Simulation summary

Task: estimate the r²SCAN result for Al5BiAs2Se3 [Pmm2, no. 25].
Answer: mean atomic volume 25.7 Å3/atom

Experimentally, unstrained MnNi3 (Pm-3m) has a volume of 11.60 Å³/atom (diffraction).
Task: estimate the PET-OMat-S (machine-learned potential) result for Cu3Au-type MnNi3 (-2% uniaxial strain along [110]).
Answer: mean atomic volume 11.1 Å3/atom

Q: What does HSE give for AuCuIn2S4 [I-4, no. 82]?
A: The mean atomic volume is 22.8 Å3/atom.

Q: What does BEEF-vdW give for beryllium sulfide (BeS) [P4_2/mnm, no. 136]?
A: The mean atomic volume is 15.2 Å3/atom.

Task: estimate the HSE result for NiSiP2 [C2].
Answer: mean atomic volume 16.5 Å3/atom

Q: What does HSE give for Sr2Y2O5 [C2/m, no. 12]?
A: The mean atomic volume is 16.0 Å3/atom.

When CoSb3 (Im-3) at ambient pressure is measured, the volume is 23.69 Å³/atom (diffraction).
Q: What does PET-MAD-S 1.6 (machine-learned potential) give for cobalt triantimonide (CoSb3) [Im-3, no. 204] (at 0.5 GPa)?
A: The mean atomic volume is 23.1 Å3/atom.

Experiment gives FeSi2 (P4/mmm) a volume of 12.47 Å³/atom (diffraction).
Task: estimate the GGA-PBEsol result for iron disilicide (FeSi2) [Fmmm, no. 69].
Answer: mean atomic volume 12.0 Å3/atom

Q: What does HSE give for Au2Ni4In2BC [I4/mmm, no. 139]?
A: The mean atomic volume is 13.3 Å3/atom.

Q: What does SevenNet-0 (machine-learned potential) give for Ga2Al3P4As [Imm2, no. 44] (-1.2% biaxial strain in the (010) plane)?
A: The mean atomic volume is 21.1 Å3/atom.

Q: What does r2SCAN+D3(BJ)-ATM give for Rh2PdZn3 [P4/mmm, no. 123] (+0.5% biaxial strain in the (100) plane)?
A: The mean atomic volume is 13.4 Å3/atom.

Task: estimate the LDA result for NbIrAgAl [F-43m, no. 216].
Answer: mean atomic volume 15.3 Å3/atom